Rb4Mo5O15(SeO3)2·2H2O (C2): theory against experiment

Volume: measured: 15.29 Å³/atom (293 K, diffraction) | calculated: DFT (r2SCAN) 15.45 Å³/atom